First-principles data

Calculations on Ca2CrSbO6 (C2/m) with r2SCAN meta-GGA yield a cell volume per atom of 11.5 Å³/atom.
Calculations on SrMg2Sn2 (I4/mmm) (-1.2% uniaxial strain along [110]) with HSE06 hybrid DFT yield a calculated electronic band gap of 0.00 eV.
Calculations on SnAg2MgSe4 (P-42m) with SevenNet-l3i5 (machine-learned potential) yield a frequency of the lowest Γ-point optical mode (negative values denote imaginary frequencies) of 21.09 cm⁻¹.
Calculations on YSc2InN4 (R3m) with MACE-MPA-0+D3(BJ) (machine-learned potential) yield a bulk modulus of 184 GPa.
With DFT-LDA, we obtain for Ge7C3 (Imm2) a DOS within ~0.2 eV of E_F of 0.125 states/eV per atom.
Calculations on InScN2 (C2/m) with DD-RSH-CAM yield a calculated electronic band gap of 2.79 eV.
Calculations on NbTaHf2Ge2 (Immm) with r2SCAN meta-GGA yield a DOS within ~0.2 eV of E_F of 0.402 states/eV per atom.
Calculations on Al2RhPd3Ta2 (I4mm) with PET-OMAD-S (machine-learned potential) yield a G_VRH of 81.84 GPa, a Hill-averaged Young's modulus of 215.0 GPa, a highest phonon frequency at q = 0 for the cell used in the calculation of 344.6 cm⁻¹, a ΔH_mix relative to TaRh2Al (P4/mmm) and TaPd2Al (P4/mmm) of 0.755 meV/atom, an isotropic Poisson ratio (VRH) of 0.313 and an aggregate compressional wave velocity V_P of 5.043 km/s.
With r2SCAN meta-GGA, we obtain for Ga5Au (P-62m) a frequency of the lowest Γ-point optical mode (negative values denote imaginary frequencies) of -52.08 cm⁻¹.
Calculations on AlTe (Fm-3m) (in the GaTe lattice) with AM05 yield a DOS within ~0.2 eV of E_F of 0.446 states/eV per atom and a ⟨v_F⟩ of 9.848 10⁵ m/s.
Calculations on FeNbF6 (Fm-3m) (+0.5% biaxial strain in the (001) plane) with DFT-LDA yield a DOS within ~0.2 eV of E_F of 0.554 states/eV per atom, a spin polarisation near the Fermi level of -99.99 %, a highest spin magnetic moment among all atomic sites of 3.532 μ_B, a strain energy of 0.635 meV/atom and a ⟨σ_∥⟩ (tension positive) of 1.234 GPa.
With rVV10, we obtain for GeBi2Te4 (R-3m) (uniaxial strain ∥ [1-100]: -0.75%) (remark: without LO-TO splitting) a highest-frequency Γ mode without LO–TO splitting of 141 cm⁻¹. When unstrained GeBi2Te4 (R-3m) is measured, the highest zone-centre phonon is 159.8 cm⁻¹ (single crystal, 4 K, Raman scattering).